Formula & Space group & Case & expt. & Theory & Remark & Result \\
\hline
Pb2SnGeTe4 & P1 & - & - & HSE06 & - & calculated band-gap energy 1.0 eV \\
RbAg$_2$Au$_3$ & Cmmm & - & - & r²SCAN & - & total magnetic moment per atom 0.0 Bohr magnetons per atom \\
Mg$_4$NiO$_5$ & R-3m & temperature: 300 & - & Boltzmann equation in r2SCAN+U & - & mean phonon Γ/ω at 300 K (r2SCAN+U BTE) 0.88 % \\
Y$_2$TeSe$_2$ & Immm & - & - & HSE06+D3 & - & calculated band-gap energy 1.9 eV \\
LaGeSbO$_6$ & P312 & - & - & HSE06 & - & formation energy -2.2 eV/atom \\
CdZn$_2$O$_3$ & Cc & - & - & phonons at Γ and the response to a field (r2SCAN) & - & AMSET input static dielectric constant ε$_0$ 10.8; effective polar optical phonon energy 62 meV \\
Ge$_2$Te$_3$ & R-3 & - & - & r2SCAN+rVV10 & - & theoretical density 5.22 g/cm^3; formation energy with respect to competing phases 28 meV per atom; cohesion energy 3.15 eV/atom \\
BiCuTe2 & P-3m1 & - & - & HSE06 & - & total magnetic moment per atom 0.0 Bohr magnetons per atom \\
Bi$_2$Te$_3$ & P6$_3$/mmc & - & Bi2Te3 (R-3m): formation enthalpy = -79.21 kJ/mol (powder, 298 K, EMF of concentration cells) & vdW-DF-cx & - & formation energy -0.2 eV/atom \\
ZrSnO4 & P2/c & temperature: 300, grain: 20 & - & Boltzmann equation in PET-MAD, on a structure that the potential relaxed and DFT didn't & - & mean phonon thermal conductivity κ$_{ph}$ at 300 K from the Peierls-Boltzmann equation with a learned interatomic potential 11.86 W/m·K; highest principal lattice thermal conductivity at 300 K from the Peierls–Boltzmann equation with a machine-learned force field 13.89 W/m·K; Boltzmann-transport lattice thermal conductivity κ$_l$ along the poorest-conducting direction at 300 K from a machine-learned force field 9.27 W/m·K; highest-to-lowest directional ratio of lattice thermal conductivity κ$_l$ at 300 K obtained by solving the BTE with a machine learning potential (MLP) 1.50; isotropic average of κ$_l$ at 300 K in the absence of isotopic disorder (MLFF-based Boltzmann transport calculation) 12.06 W/m·K; avg. phonon linewidth/frequency (300 K, BTE, ML potential) 1.34 % \\
Co4Sn6Te3S3 & R-3 & temperature: 300 & - & Boltzmann equation in r2SCAN & - & directionally averaged lattice contribution to the thermal conductivity at 300 K (DFT, r2SCAN) 1.3 W/m·K; lowest principal lattice thermal conductivity at 300 K from the phonon Boltzmann equation with r2SCAN force constants 1.29 W/m·K; κ$_L$ anisotropy (max/min) at 300 K from the r²SCAN phonon BTE 1.01; mean fractional phonon linewidth ⟨Γ/ω⟩ at T = 300 K from r²SCAN 1.5 %; wave-like tunneling fraction of the lattice thermal conductivity at 300 K from the Boltzmann transport equation with r2SCAN 15.21 % \\
LiB$_3$O$_5$ & P2$_1$ & temperature: 300, mass of: Li, mass: 2.0 & - & Boltzmann equation in r2SCAN, with Li's mass set to 2 & - & orientation-averaged phonon thermal conductivity at 300 K from the Boltzmann transport equation using r²SCAN and a modified mass for one element 7.27 W/m·K; maximum directional κ$_L$ at 300 K from the r2SCAN phonon Boltzmann transport equation with one element's mass modified 9.36 W/m·K; minimum over directions of the lattice thermal conductivity κ$_l$ at 300 K from r2SCAN Boltzmann transport with mass substitution on one element 4.19 W/m·K; ratio of maximum to minimum directional lattice thermal conductivity at 300 K from the Boltzmann transport equation with r2SCAN and an altered atomic mass for one element 2.23; mean phonon thermal conductivity of the isotopically pure crystal at 300 K from the Boltzmann transport equation in r2SCAN, with the mass of one element altered 7.30 W/m·K; average phonon linewidth-to-frequency ratio at 300 K from the r2SCAN Boltzmann transport equation with the mass of one element modified 5.10 % \\
spinel ZnCo$_2$O$_4$ & - & temperature: 300, mass of: Co, mass: 27.0 & - & Boltzmann equation in the hybrid HSE06, with Co's mass set to 27 & - & coherence fraction κ$_C$/κ$_L$ at 300 K (HSE06 phonon BTE, one element's mass changed) 1.93 %; four-phonon scattering fraction for heat-carrying phonons at 300 K (BTE, HSE06, one element's mass changed) 2.7 %; phonon mean free path at 50% cumulative lattice thermal conductivity at 300 K (BTE, HSE06, one element's mass changed) 203.6 nm; κ$_{lat}$(300 K) along the a axis from the BTE with HSE06 force constants and mass substitution on one element 47.88 W/m·K; κ$_{ph}$,b (300 K, HSE06 BTE, modified mass for one atomic species) 47.88 W/m·K; lattice thermal conductivity along the c axis at 300 K (BTE, HSE06) with the atomic mass of one element altered 47.88 W/m·K \\
Hg9Al2Ge4F24 & P-1 & wavelength: 633, thickness: 10 & - & r2SCAN+D4, for the best-conducting or the mean polarisation & above a zero of ε1 at 2.32 eV that is too damped to count & energy of the first plasmon for the polarisation of highest conductivity or averaged over polarisations 4.68 eV \\
Ni$_3$ZnN & P6$_3$/mmc & - & - & r²SCAN & - & cell volume per atom 10 Å³/atom \\
Co9S8 & Fm-3m & - & density = 5.34 g/cm³ (pentlandite, X-ray cell), cohesive energy = 4.23 eV per atom & r2SCAN+rVV10 & - & theoretical density 5.76 g/cm^3; cohesion energy 4.54 eV/atom; DOS(E$_F$) 0.313 per eV per atom \\
Gd$_9$Ti$_6$NbO$_{28}$ & P1 & - & - & r²SCAN & the magnetic order is undecided & largest local moment 6.85 μ_B \\
ZnSc12N13 & I4/m & - & - & r²SCAN & - & formation energy -2.0 eV/atom \\
Ho$_5$RhAu$_9$ & I4mm & - & - & r²SCAN & - & B$_0$ 116 GPa \\
NbHfO4 & Cmmm, #65 & - & - & r2SCAN+rVV10 & - & calculated band-gap energy 0.2 eV \\
TiAl3-type TaPd$_3$ & - & (001) surface & - & r²SCAN & - & surface energy per unit area 2.1 J/m2 \\
calciotantite (CaTa$_4$O$_{11}$) & - & - & - & r2SCAN+U & - & shear modulus G 57 GPa; Young's modulus E 155 GPa \\
Tl9BiTe6 & I4/m & temperature: 600, bands: hse06, doping: 21 & - & r2SCAN's bands fitted to HSE06's (with spin-orbit coupling) & - & HSE06+SOC band gap of the bands used (negative for band overlap) 0.40 eV \\
MgInAlS$_4$ & I-4 & - & - & r²SCAN & - & B$_0$ 38 GPa \\
Sb$_2$O$_3$F$_3$ & Amm2 & - & - & G₀W₀@r2SCAN & - & G0W0 band narrowing at the Fermi level (r2SCAN starting point) -4 %; G0W0 occupied bandwidth (r2SCAN starting point) 2.20 eV; G0W0 quasiparticle weight at the Fermi level (r2SCAN starting point) 0.59 \\
Cs$_2$HgSnSe$_2$S$_2$ & C2/c & - & - & r²SCAN & - & cell volume per atom 35 Å³/atom \\
CuSbTeSe & R3m & temperature: 300, bands: hse06, doping: 20 & - & Boltzmann transport at a constant relaxation time (r2SCAN's bands fitted to HSE06's, with spin-orbit coupling) & - & Seebeck coefficient at 300 K and a hole concentration of 10²⁰ cm⁻³ in the constant relaxation time approximation 195 uV/K; hole m*$_{cond}$ at p = 10²⁰ cm⁻³ and 300 K 0.85 m₀; complexity factor (p-type, 10²⁰ carriers/cm³, 300 K) 3.6; p-type PF_max (300 K, τ = 10 fs) 25.5 μW/(cm K²); doping-optimized p-type power factor along the most favorable axis at 300 K for a 10 fs scattering time 29.2 μW/(cm K²); ratio of the maximum p-type power factor along the best axis to the worst-axis power factor at the same carrier concentration and 300 K 1.2 \\
Bi4Ni4Sc5NaTe2 & P3m1 & - & - & r²SCAN & - & total magnetic moment per atom 0.0 Bohr magnetons per atom \\
Lu2WO6 & P2/c & - & - & r²SCAN & - & lattice thermal conductivity along the a axis at 300 K from the Boltzmann transport equation with r2SCAN 4.88 W/m·K; κ$_{lat}$,b (300 K, BTE, r2SCAN) 5.72 W/m·K; lattice thermal conductivity along the c axis at 300 K (BTE, r2SCAN) 4.91 W/m·K; phonon mean-free-path at a normalised accumulated thermal conductivity of 0.5 at 300 K (Peierls–Boltzmann equation, r²SCAN) 51.2 nm; κ$_L$ (avg., isotopically pure, 300 K, r2SCAN-BTE) 5.10 W/m·K; τ$_{4ph}$⁻¹/τ$_{tot}$⁻¹ for heat-carrying modes (r2SCAN-BTE, T = 300 K) 4.0 % \\
Cu$_2$Se & P2$_1$/c & - & Cu2Se (cubic, Fm-3m): band gap = 1.4 eV (indirect) & HSE06 & - & calculated band-gap energy 0.7 eV \\
niter (KNO$_3$) & - & - & formation enthalpy = -492.5 kJ/mol (298 K) & r²SCAN & - & formation energy -1.1 eV/atom \\
Ta$_3$N & R-3c & (02-21) surface & - & r²SCAN & - & vacuum work function 4.0 eV \\